We ran PBEsol on Mn2FeCoC4 in #82 (-1.2% [001] uniaxial strain) and found that its atomic volume is 9.4 Å^3/atom.

When TaNi2B4 in #71 is calculated with PBEsol, the atomic volume is 8.5 Å^3/atom.

We ran GFN1-xTB (tight binding) on AlB4N5 in I-4 and found that its atomic volume is 6.9 Å^3/atom.

We ran HSE06+D3 on C26H16O2 in #14 (P = 1.5 GPa) and found that its atomic volume is 8.9 Å^3/atom. Experimentally, C26H16O2 (P21/c) at ambient pressure has a volume of 10.26 Å³/atom (296 K, diffraction).

When Be2Si in #225 is calculated with r2SCAN, the atomic volume is 12.3 Å^3/atom.

When InNiGaF6 in #149 is calculated with PBEsol, the atomic volume is 15.5 Å^3/atom.

We ran OFR2 on bcc Sn in #229 and found that its atomic volume is 26.1 Å^3/atom. As measured, Sn (I41/amd) has a volume of 27.05 Å³/atom (diffraction).

When Ta2RuAl3 in #194 is calculated with PBEsol, the atomic volume is 15.1 Å^3/atom.

We ran r2SCAN on Zr27O49 in #156 (under biaxial strain of +1.6% in the (11-20) plane) and found that its atomic volume is 11.8 Å^3/atom.

When N3I in Cmc21 (at 4 GPa) is calculated with LDA, the atomic volume is 15.6 Å^3/atom.

We ran PET-OMAD-S (machine-learned potential) on Rh2Cu3Pt3 in C222 and found that its atomic volume is 13.4 Å^3/atom.

When KIrTe2 in #166 is calculated with LDA, the atomic volume is 26.7 Å^3/atom.

When double perovskite Cs2NaYbCl6 is calculated with PET-OMat-S (machine-learned potential), the atomic volume is 31.7 Å^3/atom.

When In2GaAlN4 in Amm2 (-1% uniaxial strain along [100]) is calculated with PBEsol, the atomic volume is 13.0 Å^3/atom.

We ran PET-MAD-S 1.6 (machine-learned potential) on Rb2Cu2STe in #38 (-1.5% [010] uniaxial strain) and found that its atomic volume is 33.9 Å^3/atom.

We ran HSE06 on Sn2HgZnS4 in #8 and found that its atomic volume is 24.7 Å^3/atom.